Ti3Pd2PtIn3 [P-62m] by BEEF-vdW -> cell volume per atom 18 Å³ per atom
InClBr$_{2}$ [No. 1] by PET-MAD-S 1.6+D3(BJ) (machine-learned potential) -> cell volume per atom 30 Å³ per atom
BaHfP$_{2}$ [No. 166] by r²SCAN -> cell volume per atom 24 Å³ per atom
TlFeBr$_{3}$ [No. 62] by r²SCAN -> cell volume per atom 28 Å³ per atom
Au$_{2}$CuGa$_{2}$ [No. 42] by r²SCAN -> cell volume per atom 16 Å³ per atom
Zr$_{2}$Ti$_{3}$RuN$_{6}$ [No. 12] by r²SCAN -> cell volume per atom 10 Å³ per atom
Rh$_{7}$Ni$_{2}$ [No. 162] by r2SCAN+rVV10 -> cell volume per atom 13 Å³ per atom
ordered Mg$_{0.25}$Zn$_{0.75}$O [No. 47] by AM05 -> cell volume per atom 10 Å³ per atom
AuAgIn [No. 107] by PBEsol -> cell volume per atom 18 Å³ per atom
TiCuAg3Al [Amm2] by PET-MAD-S 1.6 (machine-learned potential) -> cell volume per atom 16 Å³ per atom
Sc$_{6}$AsP$_{2}$Sb$_{2}$Bi [No. 12] by PBEsol -> cell volume per atom 22 Å³ per atom
SnGe$_{3}$CSi$_{7}$ [No. 8] by GFN1-xTB (tight binding) -> cell volume per atom 21 Å³ per atom
MgNi$_{5}$P$_{2}$ [No. 71] by SevenNet-0 (machine-learned potential) -> cell volume per atom 12 Å³ per atom
CrWCN [No. 156] by MACE-MPA-0 (machine-learned potential) -> cell volume per atom 9 Å³ per atom
Ta4NbAu [Amm2] by HSE06 -> cell volume per atom 18 Å³ per atom
Co$_{4}$PtNi$_{8}$ [No. 12] by SevenNet-0 (machine-learned potential) -> cell volume per atom 11 Å³ per atom
Al$_{4}$C$_{3}$ [No. 12] by PET-OMat-S (machine-learned potential) -> cell volume per atom 12 Å³ per atom [measured: Al4C3 (R3m): volume 11.39 Å³/atom (diffraction)]
Cd2Hg2SiGeSe8 [C2] by WC -> cell volume per atom 25 Å³ per atom
Ti$_{3}$Pt$_{3}$Ge$_{2}$Si [No. 44] by r²SCAN -> cell volume per atom 17 Å³ per atom
Ti$_{3}$C [No. 71] by PET-OMat-S (machine-learned potential) -> cell volume per atom 15 Å³ per atom
WGa$_{2}$SbO$_{8}$ [No. 65] by MACE-MPA-0 (machine-learned potential) -> cell volume per atom 11 Å³ per atom
Sc$_{6}$Pb$_{2}$S [No. 164] by SOGGA -> cell volume per atom 22 Å³ per atom
MgCuAs [P3m1] by MACE-MPA-0 (machine-learned potential) -> cell volume per atom 18 Å³ per atom [measured: MgCuAs (P4/nmm): volume 16.31 Å³/atom (diffraction)]
ZrTiPd [No. 123] by PBEsol -> cell volume per atom 18 Å³ per atom